With SevenNet-l3i5 (machine-learned potential), we obtain for neutral antisite gold on the bismuth sublattice (AuBi) (next to 6 Au and 1 Ge) in Au$_{4}$GeBi$_{2}$ [P2$_{1}$/m] (28-atom cell, from the pure elements) a formation energy of 0.39 eV. With LDA, we obtain for B2TeSeS2 [P-1] a volume of 22.3 Å³ per atom. Calculations on a zinc substitutional on iron (ZnFe) (site 3 of 3) in Ba$_{3}$TiFe$_{2}$O$_{9}$ [P$\bar{3}$m1] (1 in 4) with PBEsol yield a net spin moment of the cell of 8.001 μB and a largest spin moment on one atom of 2.196 μB. Calculations on the Bi$_{2}$CuO$_{4}$(100) surface [I4/mmm] (3.9 Å film) with r2SCAN+SOC (remark: doubtful: it includes the strain energy of another functional's geometry) yield a surface energy of 0.65 J/m². With optB88-vdW, we obtain for a neutral In-on-Li antisite (site 2 of 2) in Li2In2SiS6 [Cc] (44-atom cell) (remark: doubtful) a calculated widest gap near the Fermi level of 1.024 eV. In the lab, undoped Li2In2SiS6 (Cc) shows a band gap of 3.61 eV. With optB88-vdW, we obtain for a neutral H interstitial in AlB2-type NbB2 [P6/mmm] (24-atom cell, Nb-rich) (remark: doubtful: it includes the strain energy of another functional's geometry) a formation energy of 2.43 eV. Calculations on Co$_{3}$Ag$_{2}$Cu$_{2}$ [I4mm] with PBEsol yield a density of states within about 0.2 eV of the Fermi level of 0.892 states/eV per atom, a spin polarisation near the Fermi level of -65.62 %, a shear modulus (Hill average) of 62.27 GPa, a Young's modulus (Hill average) of 166.0 GPa, an elastic constant C11 of 268.9 GPa and an elastic constant C12 of 93.15 GPa. With HISS, we obtain for Ru$_{3}$RhAl$_{4}$ [I4/mmm] a density of states within about 0.2 eV of the Fermi level of 0.348 states/eV per atom. Calculations on a neutral N vacancy (site 1 of 8) in In3Al5N8 [Cm] (48-atom cell) with r²SCAN yield a calculated widest gap near the Fermi level of 2.404 eV and a calculated gap between filled and empty levels of 0.000 eV. Calculations on KAuSe [Cmcm] with r²SCAN yield a lattice constant a of 6.511 Å, a lattice constant b of 8.130 Å and a lattice constant c of 6.803 Å. Measurements on it find a = 6.494, b = 8.107, c = 6.672 Å (diffraction, on the paper's own axes). With r²SCAN, we obtain for the Mg$_{5}$Zn(10$\bar{1}$0) surface [R32] (7.7 Å film) a work function of 3.67 eV. With vdW-DF-cx, we obtain for a molybdenum substitutional on chromium (MoCr) in CrWN$_{2}$ [Cm] (1 in 8) a density of states within about 0.4 eV of the Fermi level of 0.484 states/eV per atom, a spin polarisation near the Fermi level of 4.41 %, a net spin moment of the cell of 1.714 μB and a largest spin moment on one atom of 2.421 μB. Calculations on the Sc$_{3}$Rh(010) surface [Pnma] (12.6 Å film) with PBEsol yield a work function of 3.00 eV. With r²SCAN, we obtain for the Hf$_{2}$TaIr(110) surface [P4/mmm] (6.9 Å film) a work function of 4.33 eV. With PBEsol, we obtain for the RuCo$_{3}$Cu(11$\bar{2}$0) surface [R3m] (5.1 Å film) a calculated band gap of 0.00 eV. Calculations on the (001) surface of CsVSe2 [C2/c] (8.0 Å film) with PBEsol yield an ionization energy of 4.00 eV. Calculations on the La$_{3}$Co(001) surface [Pnma] (6.5 Å film) with r2SCAN+rVV10 yield a density of states within about 0.2 eV of the Fermi level of 1.273 states/eV per atom. With r²SCAN, we obtain for a cadmium substitutional on yttrium (CdY) in tetragonal YSi$_{2}$ (1 in 18) a lattice constant a of 3.997 Å, a lattice constant c of 14.44 Å, a mean distance from the doped site to its 12 nearest neighbours of 3.072 Å and a change in volume per atom of 0.236 %. With LDA, we obtain for CoTeBr [Pmmn] a magnetic moment of 0.00 μB per atom. With r²SCAN, we obtain for C substituting for P in HfFeP [Pnma] (1 in 8) a density of states within about 0.4 eV of the Fermi level of 0.621 states/eV per atom. With r2SCAN+SOC, we obtain for a silver substitutional on indium (AgIn) (site 1 of 4) in RhIn$_{5}$ [Pmma] (1 in 20) a density of states within about 0.4 eV of the Fermi level of 0.364 states/eV per atom. With PBEsol+DMFT, we obtain for a neutral O vacancy (site 1 of 3) in Ba3Fe3Si2TaO14 [P321] (46-atom cell) (remark: not the ground state) a largest lasting moment of a d shell in the paramagnet of 4.695 μB and a largest instantaneous moment of a d shell of 4.724 μB. With r²SCAN, we obtain for the neutral sulfur vacancy (VS) in PdSnS [P2$_{1}$3] (24-atom cell) a mean outward shift of the defect site's first shell of neighbours of 0.075 Å and a largest shift of a host atom of 0.210 Å. With r²SCAN, we obtain for Mn$_{2}$Fe$_{2}$Co [R$\bar{3}$m] a formation energy of 0.58 eV per atom. With HSE06, we obtain for an erbium substitutional on lutetium (ErLu) in fergusonite LuNbO$_{4}$ [C2/c] (1 in 4) (remark: doubtful) a calculated widest gap near the Fermi level of 5.124 eV and a calculated gap between filled and empty levels of 5.124 eV. Calculations on a gallium substitutional on aluminum (GaAl) (11-fold site) in CrPt$_{2}$Al$_{4}$ [C2/m] (1 in 24) with r²SCAN yield a density of states within about 0.4 eV of the Fermi level of 0.178 states/eV per atom, a net spin moment of the cell of 0.023 μB and a largest spin moment on one atom of 3.327 μB. Calculations on the YWN$_{2}$(001) surface [Pnma] (5.2 Å film) with BEEF-vdW (remark: doubtful: it includes the strain energy of another functional's geometry) yield a surface energy of 2.46 J/m². Calculations on the SrIrGe$_{3}$(100) surface [I4mm] (11.1 Å film) with HSE06 yield a work function of 3.95 eV. Calculations on the neutral platinum vacancy (VPt) in Fe$_{5}$Co$_{7}$Pt$_{2}$ [C2/m] (28-atom cell, from the pure elements) with PBEsol (remark: doubtful: it relaxed to a cell whose proportions differ from the given one's by over 8%) yield a formation energy of 1.62 eV. Calculations on the neutral bromine vacancy (VBr) (site 2 of 2) in Na$_{2}$CdSnBr$_{6}$ [R3] (30-atom cell, from the pure elements) with SCAN+rVV10 (remark: doubtful: it includes the strain energy of another functional's geometry) yield a formation energy of 3.22 eV. Calculations on a lutetium substitutional on niobium (LuNb) in wolframite-type InNbO$_{4}$ (12.5% Lu) with DD-r2SCANH yield a calculated gap between filled and empty levels of 2.770 eV, a net spin moment of the cell of 2 μB and a largest spin moment on one atom of 0.846 μB. Calculations on the TiCoNiZn(110) surface [F$\bar{4}$3m] (4.1 Å film) with HISS yield a density of states within about 0.2 eV of the Fermi level of 0.439 states/eV per atom.